Computed values

PBEsol run on YAlF6 [Fm-3m], -3% biaxial strain in the (001) plane finished: strain energy per atom = 26.24 meV atom⁻¹, ⟨σ∥⟩ (tension positive) = -9.610 GPa
rev-vdW-DF2 run on NiSbSe [Pmn21] finished: near-Fermi-level density of states (DOS, window half-width ≈ 0.2 eV) = 0.581 states/eV per atom
PBEsol run on calcite-type SrCO3 [R-3c] finished: mean atomic volume = 14.3 Å^3/atom; vs experimental value: SrCO3 (Pnma): volume 12.95 Å³/atom (diffraction)
HSE06 run on VIrRh [P63/mmc] finished: B0 = 312 GPa
r2SCAN run on GeTiO4 [Pmc21] (remark: doubtful: two programs disagree under PBEsol) finished: crystal density = 3.998 g/cm3, unit-cell edge length c = 4.921 Å
r2SCAN run on ZrTiPd [P4/nmm], +0.8% biaxial strain in the (001) plane finished: mean atomic volume = 18.1 Å^3/atom
r2SCAN+D4 run on CsRbCa2AsSb [P4mm] (remark: doubtful) finished: hole effective mass mh* harmonically averaged over directions = 1.058 m_e
r2SCAN run on V6Mo3Ti2Cr [Immm] finished: computed bandgap energy = 0.00 eV
r2SCAN run on RbKSe [F-43m] (remark: doubtful) finished: hole effective mass mh* harmonically averaged over directions = 2.857 m_e
GFN1-xTB (tight binding) run on PbTe (lead telluride) [P63/mmc], +1.2% biaxial strain in the (11-20) plane finished: mean atomic volume = 30.3 Å^3/atom; vs experimental value: unstrained PbTe (Fm-3m): volume 33.73 Å³/atom (diffraction)
rMGGAC run on SrVO2 [C2/m] finished: max. atomic spin moment ms = 2.443 μB
PBEsol run on PtZn2Cu4 [I4/mmm] finished: electrical resistivity at 300 K = 5.5 μΩ·cm
r2SCAN run on Au2PdCuIn2 [P-4m2] finished: near-Fermi-level density of states (DOS, window half-width ≈ 0.2 eV) = 0.333 states/eV per atom
PBEsol run on Fr2MnI5Cl [I4mm] finished: B0 = 10 GPa
B3LYP run on Al2PSb [P-4m2], +1% biaxial strain in the (110) plane finished: computed bandgap energy = 1.86 eV
PET-OMat-S (machine-learned potential) run on BaAs2Bi [C2/m] finished: formation energy from the elements = -0.48 eV/atom